compound; symmetry; system; method; result; measured
ordered W₀.₅Mo₀.₅O₃; P4/nmm; under biaxial strain of +3% in the (001) plane; PET-OMat-S (machine-learned potential); "E(ε) − E(0) 32.72 meV atom⁻¹; average in-plane stress (σ_xx + σ_yy)/2 (tensile > 0) 11.93 GPa"; -
ordered Hf₀.₂₅Zr₀.₂₅Ti₀.₅O₂; C222; under uniaxial strain of +1.5% in the [010] direction; DFT-r2SCAN; calculated E_gap 2.71 eV; -
ordered NiGe₀.₁₂₅Si₀.₈₇₅; Cm; under biaxial strain of +1.6% in the (001) plane; DFT-r2SCAN; volume per atom 12.2 Å^3/atom; -
rocksalt yttrium antimonide; Fm-3m; -; PBE+SOC; volume per atom 29.8 Å^3/atom; volume = 29.28 Å³/atom (diffraction)
barium copper ruthenium arsenide BaCuRuAs₂; I-4m2; under uniaxial strain of +3% in the [001] direction; DFT-PBE; "cell length a 4.086 Å; lattice parameter c 13.05 Å; ρ_calc 6.885 g/cm^3; average nearest-neighbor distance 2.655 Å; minimum first-shell distance around Ba 3.461 Å; longest Ba–neighbour distance in the first coordination sphere 4.620 Å"; -
Ge₂Sb₂S₅; Cm; -; DFT-r2SCAN; first-shell ⟨d⟩ at the S site 2.797 Å; -
cubic CaTiO3; Pm-3m; at 12 GPa; rigid-ion Morse (force field); volume per atom 10.7 Å^3/atom; CaTiO3 (Pnma) at ambient pressure: volume = 11.18 Å³/atom (diffraction)
Ge3Si3N8; R-3m; -2.4% uniaxial strain along [0001]; DFT-PBEsol; average lateral strain 0.325 %; -
ordered Mg₀.₅Zn₀.₅O; R-3m; uniaxially strained by -2.25% along [0001], zero transverse strain; PBE+U+D3(BJ)-ATM; static relative permittivity 14.9; -
lithium vanadium oxide LiVO₂; I4₁/amd; under uniaxial strain of +1.2% in the [110] direction; DFT-PBE; "cell length a 5.834 Å; lattice parameter c 8.325 Å; ρ_calc 4.215 g/cm^3; average nearest-neighbor distance 2.030 Å; minimum first-shell distance around V 2.014 Å; longest V–neighbour distance in the first coordination sphere 2.053 Å"; unstrained LiVO2 (R-3m): density = 4.4 g/cm³
titanium vanadium molybdenum nitride Ti₂VMoN₂; Imm2; uniaxially strained by +2% along [010], zero transverse strain; PET-OMat-S (machine-learned potential); "E(ε) − E(0) 5.423 meV atom⁻¹; stress along the uniaxial loading direction (positive for tension) 6.864 GPa"; -
sodium thallium nickel fluoride Na₃TlNi₄F₁₂; Amm2; -; PBE+U; "cell length a 7.976 Å; lattice constant b 7.884 Å; lattice parameter c 7.994 Å"; -
tungsten rhenium sulfide WReS₄; P2₁/m; pressurized to 1 GPa; r²SCAN+D3(BJ); calculated E_gap 0.00 eV; -
ScGaN2; R-3m; -; revPBE; calculated E_gap 1.52 eV; -
tantalum rhenium boride TaReB; Fmmm; -; MACE-MPA-0 (machine-learned potential); formation energy from the elements -0.46 eV per atom; -
ordered CdSe₀.₅Te₀.₅; R3m; under biaxial strain of -1.5% in the (0001) plane; Stillinger-Weber (force field); wavenumber of the lowest-lying optical phonon at the Brillouin zone centre (negative if imaginary) 62.75 cm⁻¹; -